DFT results

r²SCAN predicts that trigonal Cu<sub>5</sub>MgS<sub>5</sub>Se [No. 156] ((0001) biaxial strain, ε = -1.5%) has a strain perpendicular to the (0001) plane of 1.631 %.
r²SCAN predicts that trigonal Pt<sub>2</sub>Co<sub>9</sub>Fe [No. 156] ((11-20) biaxial strain, ε = +2%) has a net magnetization of 1.66 μB per atom.
r²SCAN+D3(BJ) predicts that orthorhombic AuNCO [No. 63] (at a pressure of 8 GPa) has an atomic volume of 12.5 Å³/atom.
LDA predicts that Sr2Ir2GeSi [P4mm] (remark: doubtful: it relaxed to a cell whose proportions differ from the given one's by over 8%) has an atomic volume of 22.2 Å³/atom.
r²SCAN-L predicts that orthorhombic Cu<sub>3</sub>Sr<sub>2</sub>O<sub>5</sub> [No. 71] ((001) biaxial strain, ε = -2.25%) has a density of electronic states g(E) within roughly 0.2 eV on either side of the Fermi level of 0.399 states/eV per atom.
GGA-PBEsol gives MoNi3Ag4 [R3m] an atomic volume of 14.2 Å³/atom.
rVV10 predicts that monoclinic Ti<sub>2</sub>I<sub>5</sub>Br [No. 8] has a formation energy of -1.20 eV/atom.
rigid-ion Morse (force field) predicts that BaSrAl4O8 [P-31m] has a lowest ω<sub>opt</sub>(Γ) (< 0 if imaginary) of 102.5 cm⁻¹.
LAK predicts that In2GaAlSb2As2 [Cm] (+1.6% uniaxial strain along [001], other dimensions held) has a calculated E<sub>g</sub> (direct) of 0.446 eV.
Stillinger-Weber (force field) gives Hg4ZnSe4Te [Imm2] (-2% biaxial strain in the (001) plane) a total energy per atom referenced to zero strain of 4.436 meV atom⁻¹ and an average in-plane normal stress (+ tensile, − compressive) of -1.282 GPa.
GGA-PBEsol gives monoclinic Gd<sub>2</sub>BaSe<sub>3</sub> [No. 12] an isotropic aggregate V<sub>S</sub> of 2.268 km/s and a Θ<sub>D</sub> (elastic) of 250.5 K.
rev-vdW-DF2 gives trigonal SrBa<sub>3</sub>Ge<sub>2</sub>O<sub>6</sub> [No. 164] an electron band mass of 0.73 m₀.
BLYP gives Ru4IrCoSi2 [P-4m2] (remark: doubtful: it includes the strain energy of another functional's geometry) a formation energy of 0.11 eV/atom.
r²SCAN gives Cr5Ga2C3 [R-3m] (at 12 GPa) a calculated bandgap of 0.00 eV.
LDA predicts that bcc iron [No. 229] (uniaxial strain ∥ [111]: -2.4%, transverse dimensions constant) has a net magnetization of 1.99 μB per atom. As measured, unstrained Fe (Im-3m) has a saturation moment per atom of 2.22 μB (ground state).
GGA-PBEsol gives hexagonal Pt<sub>3</sub>Mn [No. 194] an elastic modulus C<sub>33</sub> of 368.2 GPa, an elastic modulus C<sub>44</sub> of 57.82 GPa, a ν (Hill average) of 0.341, a polycrystalline longitudinal elastic wave velocity v<sub>l</sub> of 4.353 km/s, an isotropic aggregate V<sub>S</sub> of 2.140 km/s and a Θ<sub>D</sub> (elastic) of 292.8 K.
GGA-PBEsol predicts that rhombohedral Bi<sub>6</sub>O<sub>8</sub>S [No. 148] (at a pressure of 5 GPa) (remark: doubtful) has a longest Bi–neighbour distance in the first coordination sphere of 2.454 angstrom.
MS0 predicts that triclinic MnCuO<sub>2</sub> [No. 2] has a largest local magnetic moment (spin contribution) of 3.660 μ_B. In experiments on it, the ordered moment is 3.03 μB (triclinic low-temperature crednerite (C-1 setting), for Mn, 4 K, neutron powder diffraction).
GGA-PBEsol gives monoclinic HfCs<sub>2</sub>F<sub>4</sub>Br<sub>2</sub> [No. 12] ((001) biaxial strain, ε = +2%) a calculated bandgap of 4.99 eV.
HSE06+D3(BJ) predicts that trigonal TaZrSTe<sub>3</sub> [No. 156] (+3% biaxial strain parallel to (0001), zero out-of-plane strain) has a calculated bandgap of 0.00 eV.
r²SCAN+SOC predicts that monoclinic Al<sub>4</sub>Ir<sub>6</sub>Rh<sub>3</sub>Ag<sub>3</sub> [No. 8] has a calculated bandgap of 0.00 eV.
GGA-PBEsol predicts that SmAsO4 [I41/a] (-0.8% biaxial strain in the (001) plane) has an a-axis length of 5.040 angstrom, a c lattice constant of 11.38 angstrom, a theoretical density of 6.643 g cm⁻³, a mean nearest-neighbour distance of 1.819 angstrom, a minimum first-shell coordination distance d<sub>min</sub> of O of 1.706 angstrom and a longest O–neighbour distance in the first coordination sphere of 1.706 angstrom.
r²SCAN gives PrSeCl [P4/nmm] a bulk elastic modulus of 66 GPa.
MACE-MPA-0 (machine-learned potential) gives orthorhombic Zr<sub>7</sub>Y [No. 71] a formation energy of 0.04 eV/atom.
HSE gives monoclinic AlGaBAs<sub>3</sub> [No. 8] a calculated E<sub>g</sub> (direct) of 1.690 eV, a reciprocal of the direction-averaged inverse hole effective mass of 0.204 m₀, a G<sub>VRH</sub> of 60.78 GPa, an E<sub>VRH</sub> of 148.7 GPa, a ν (Hill average) of 0.223 and a calculated Vickers hardness (empirical relation) of 9.177 GPa.
WC gives tetragonal LiPbSeF [No. 129] an elastic modulus C<sub>33</sub> of 65.70 GPa, an elastic modulus C<sub>44</sub> of 25.46 GPa, a ν (Hill average) of 0.303, a polycrystalline longitudinal elastic wave velocity v<sub>l</sub> of 3.527 km/s, an isotropic aggregate V<sub>S</sub> of 1.876 km/s and a Θ<sub>D</sub> (elastic) of 235.0 K.
SOGGA predicts that alpha-cobalt [No. 194] (parallel spin alignment) has a net magnetization of 1.53 μB per atom. In experiments on Co (hcp, P63/mmc), the saturation moment per atom is 1.715 μB (0 K).
GGA-PBEsol predicts that tetragonal InNi<sub>3</sub> [No. 139] has an elastic modulus C<sub>13</sub> of 164.1 GPa, an elastic modulus C<sub>33</sub> of 209.4 GPa, an elastic modulus C<sub>44</sub> of 92.72 GPa, a ν (Hill average) of 0.352, a polycrystalline longitudinal elastic wave velocity v<sub>l</sub> of 5.145 km/s and an isotropic aggregate V<sub>S</sub> of 2.460 km/s.
r²SCAN-L gives orthorhombic CoLiN [No. 31] a density of electronic states g(E) within roughly 0.2 eV on either side of the Fermi level of 0.487 states/eV per atom.
GGA-PBEsol predicts that tetragonal PbZn<sub>2</sub>Au [No. 123] (keeping the AuZn<sub>2</sub>Ga lattice) has an optical reflectance for 589 nm light of 80.10 %, a real part of the complex refractive index at 589 nm of 2.470, an extinction coefficient κ (λ = 589 nm) of 6.132, a real part of the complex refractive index at 193 nm of 0.951 and an extinction coefficient κ (λ = 193 nm) of 1.855.
GGA-PBEsol predicts that tetragonal ScK<sub>2</sub>H<sub>5</sub> [No. 123] (keeping the K<sub>2</sub>AlH<sub>5</sub> lattice) has a bulk elastic modulus of 34 GPa.
r²SCAN predicts that orthorhombic Sc<sub>5</sub>AsTe<sub>4</sub> [No. 71] has an atomic volume of 24.5 Å³/atom.